Computed values

Formula & Space group & Case & Theory & Remark & Result & lab value \\
\hline
H8N2ClF & F-43m & - & PBEsol & - & mean electron effective mass 0.43 electron masses & - \\
rhombohedral CaLa2MnO6 & No. 148 & - & PBEsol & - & density 6.083 g/cm³; mean distance to the nearest neighbour 2.028 Å; lattice constant a 5.763 Å; lattice constant c 13.35 Å; mean distance from the Ca site to its 6 nearest neighbours 2.242 Å & - \\
Zr6CBi & R-3 & on the lattice of Zr6CSb & PBEsol & - & bulk modulus 117 GPa & - \\
tetragonal Zn5In2O8 & No. 119 & - & GAM & - & mean electron effective mass 0.15 electron masses & - \\
trigonal Fr3HF2 & No. 164 & - & PBEsol & - & elastic Debye temperature 125.8 K & - \\
BaCu2Si & P63/mmc & - & TM & - & calculated band gap 0.00 eV & - \\
tetragonal PbSnSTe & No. 123 & - & PET-MAD-S 1.6 (machine-learned potential) & - & volume 29.9 Å³ per atom & - \\
orthorhombic Cu2ZnGeSe4 & No. 40 & - & PBEsol & - & energy relative to the I-42m order -0.145 meV/atom & - \\
cubic LiNbRhIn & No. 216 & - & MACE-MPA-0 (machine-learned potential) & - & longitudinal speed of sound in a polycrystal 5.546 km/s; transverse speed of sound in a polycrystal 3.022 km/s; elastic Debye temperature 398.7 K & - \\
cubic LaCuO3 & - & - & SevenNet-l3i5 (machine-learned potential) & - & volume 11.6 Å³ per atom & LaCuO3 (P4/mmm): volume = 11.59 Å³/atom (diffraction) \\
orthorhombic SrPd5Ga2 & No. 71 & biaxial ε_∥ = +2.4%, (100) plane & SevenNet-0 (machine-learned potential) & - & volume 18.6 Å³ per atom & - \\
InS & Pnnm & +1.5% uniaxial strain along [001], other dimensions held & GLLB-SC & doubtful: a control may not isolate what it is meant to, or may not be quite as described & hole mass (harmonic mean over directions) 0.779 m_e & - \\
triclinic C8H6N2O2Se4 & No. 2 & - & r2SCAN+D3(BJ)-ATM & - & formation energy -0.10 eV per atom & - \\
cubic In7Te & No. 225 & -1.6% [111] uniaxial strain & HSE06 & - & volume 28.0 Å³ per atom & - \\
tetragonal RuPtAl2 & No. 123 & - & HSE12s & - & density of states within about 0.2 eV of the Fermi level 0.112 states/eV per atom & - \\
ReGe & P213 & - & rMS-RPBEl & doubtful: it includes the strain energy of another functional's geometry & formation energy 0.10 eV per atom & - \\